DFT results

AgF6K (R-3m), at 1.5 GPa | r²SCAN | theoretical smallest direct gap: 1.892 eV
4H-carborundum (P63mc), -1% biaxial strain in the (11-20) plane | GGA-PBEsol (remark: without LO-TO splitting) | top optical phonon: 928 cm⁻¹ [measured: unstrained SiC (3-layer polytype, F-43m): highest zone-centre phonon 795 cm⁻¹ (Raman)]
ZrNb4VN6 (R3) | r2SCAN+SOC | volume: 10.5 Å³ per atom
ordered Al0.75Ga0.25P0.25As0.25Sb0.5 (Amm2) | TM | energy of formation: -0.18 eV per atom
SrCdO2 (R-3m) | SCAN0 | theoretical band gap: 4.17 eV
ordered Sr0.5Ca0.5S (R-3m) | PET-OMat-S (machine-learned potential) | bulk modulus: 52 GPa
PbTa2 (I4/mmm) | GGA-PBEsol | elastic constant C13: 104.6 GPa | elastic constant C33: 239.5 GPa | elastic constant C44: 89.46 GPa | Poisson's ratio (Hill average): 0.285 | longitudinal speed of sound in a polycrystal: 4.041 km/s | transverse speed of sound in a polycrystal: 2.216 km/s
Ge4Pb7Si (P3m1), on the lattice of Sn7Ge4Si | r²SCAN | mean distance to the nearest neighbour: 2.657 Å | mean distance from the Pb site to its 4 nearest neighbours: 2.745 Å